crystal & symmetry & system & functional & remark & result & observed \\
\hline
PtHfS4 & P2/m & biaxially strained by +1.6% in the (001) plane & PBE+D3(BJ) & doubtful: the k-points may have missed a band edge, or a crossing of bands & CBM effective mass 0.46 m_e & - \\
Mo2S2TeSe & P3m1 & [11-20] axis strained uniaxially by +0.5% & rev-vdW-DF2 & - & volume 20.2 Å3/atom & - \\
LaAgO2 & I41/amd & constrained to the AgNdO2 lattice & HSE03 & - & computed band gap 1.31 eV & - \\
B2 CsCl & - & biaxially strained by -1% in the (111) plane & revPBE+D3 & - & volume 38.3 Å3/atom & unstrained CsCl (Pm-3m): volume = 34.84 Å³/atom (diffraction) \\
ordered Zr0.5Ti0.5Te2 & - & freestanding sheet & PET-OMat-S (machine-learned potential) & without LO-TO splitting & highest phonon wavenumber at q = 0 (without LO–TO splitting) 239 cm^-1 & - \\
MgCaPI & R3m & - & MACE-MPA-0+D3(BJ) (machine-learned potential) & - & bulk modulus K 48 GPa & - \\
orthorhombic tridymite (SiO2) & C2221 & [100] axis strained uniaxially by -0.5% & PBE & doubtful & hole effective mass mh* harmonically averaged over directions 2.432 m_e & - \\
La3Ti2AlO9 & P-3m1 & +4.5% shear strain between [0001] and [11-20] & PBEsol & - & DOS within ~0.4 eV of EF 0.322 states/eV per atom; spin polarization P close to the Fermi level 11.02 %; highest spin moment of any atom 0.312 μ_B & - \\